Computed values

BiBr in P-1, no. 2, Sn substitutional on Bi (site 1 of 4), 1 out of 16 / GW (G0W0 from r2SCAN) (remark: doubtful) / calculated largest gap near E_F: 0.597 eV; vs observed: undoped BiBr (C2/m): band gap = 0.26 eV (4.2 K, scanning tunnelling spectroscopy away from step edges)
K2P2O5F2 in C2/c, no. 15 / HSE12 / calculated largest gap near E_F: 7.644 eV / calculated ε(lowest unoccupied) − ε(highest occupied): 7.644 eV
CaO, Sc substitutional on Ca, x_Sc = 3.7% / TASK / calculated largest gap near E_F: 5.151 eV / calculated ε(lowest unoccupied) − ε(highest occupied): 0.000 eV; vs observed: undoped CaO (Fm-3m): band gap = 6.9 eV (direct, optical)
AuKO2 in Cmcm, no. 63, neutral K vacancy, 48 atoms/cell / PBE0 / calculated largest gap near E_F: 3.002 eV / cell spin magnetic moment: 1 μB / largest local spin magnetic moment μ_spin: 0.051 μB
Ga6P4AsSb in Pm, neutral Sb-on-P antisite (site 1 of 4), 24-atom cell / HSE06 / calculated largest gap near E_F: 1.075 eV / calculated ε(lowest unoccupied) − ε(highest occupied): 1.075 eV
AgLaSeTe in P2_1/c, no. 14 / r2SCAN+D4 / calculated largest gap near E_F: 0.936 eV / calculated ε(lowest unoccupied) − ε(highest occupied): 0.936 eV
α-rhombohedral B, substitutional S (7-fold site), x_S = 2.08% / r²SCAN / calculated largest gap near E_F: 1.172 eV / calculated ε(lowest unoccupied) − ε(highest occupied): 0.000 eV; vs observed: undoped B (phase not stated): band gap = 1.6 eV (298 K, indirect)
ordered Hg0.5Zn0.5Se0.25Te0.75 in Pm, no. 6, Cl substitutional on Se (site 1 of 2), 1 out of 4 / HSE06 (remark: doubtful) / calculated largest gap near E_F: 0.529 eV